Computed values

[vdW-DF3-opt2] Zr5As2Te4 (R-3m): volume = 24 Å³ per atom
[r2SCAN meta-GGA] Rh2Ge (Pnma): volume = 14 Å³ per atom; vs measured: volume 13.73 Å³/atom (diffraction)
[r2SCAN meta-GGA] Bi9Ba11O30 (P-1): volume = 17 Å³ per atom
[r2SCAN meta-GGA] In3Ti13 (P-6m2): volume = 18 Å³ per atom
[r2SCAN meta-GGA] Nb7AgLi24O32 (R3m): volume = 9 Å³ per atom
[HSE06 hybrid DFT] Mg2Na3SbO6 (C2/m): volume = 11 Å³ per atom
[r2SCAN meta-GGA] NaScGe2O6 (C2/c): volume = 12 Å³ per atom; vs measured: volume 12.38 Å³/atom (293 K, diffraction)
[r2SCAN meta-GGA] Mg4Bi2O9 (P1), no spin: volume = 12 Å³ per atom